Simulation summary

CuAg2NbS3Te [Cm], Cm order with 67% unlike pairs by GW (G0W0 from r2SCAN) => calculated band gap 2.48 eV
Sc2IrAgAl4 [Amm2], -1.5% biaxial strain in the (010) plane by r2SCAN => calculated band gap 0.00 eV
Tl2TeO4 [I4/mmm] by HSE12 => calculated band gap 2.26 eV
AgBC4N4 [P-43m], -1.6% strain applied along the [001] axis by DD-r2SCANH => calculated band gap 8.47 eV
CIN [Pmmn] by rev-vdW-DF2 => calculated band gap 3.77 eV
KNaCdSnS4 [I-4], I-4 site ordering, fraction of unlike pairs = 100% by MGGAC => calculated band gap 3.14 eV
CsRb2CdF5 [Immm] by r2SCAN0 => calculated band gap 7.40 eV
NbCo2Al5 [I4/mmm] by N12 => calculated band gap 0.00 eV
SrPdPt2O6 [Cmmm] by r2SCAN => calculated band gap 0.26 eV
TiTaCr2N4 [Pmm2], under 4.5 GPa by r2SCAN (remark: doubtful) => calculated band gap 0.00 eV
P [I4/mmm] by HSE06+D3(BJ) => calculated band gap 0.00 eV; vs experiment: P (orthorhombic black phosphorus (A17), Cmce): band gap 0.35 eV
RbMgCuTe2 [I-4m2], +3% strain along [110], no Poisson relaxation by OFR2 => calculated band gap 1.85 eV
HfMoCo2Si4 [Pmmm] by HSE06 => calculated band gap 0.00 eV
La2Y2O4I3Br [I4mm] by HSE06+D3 => calculated band gap 4.76 eV
CaMgPF [P4/nmm] by DD-PBE0 => calculated band gap 2.52 eV
MoRuIrO6 [P3m1] by LDA => calculated band gap 0.00 eV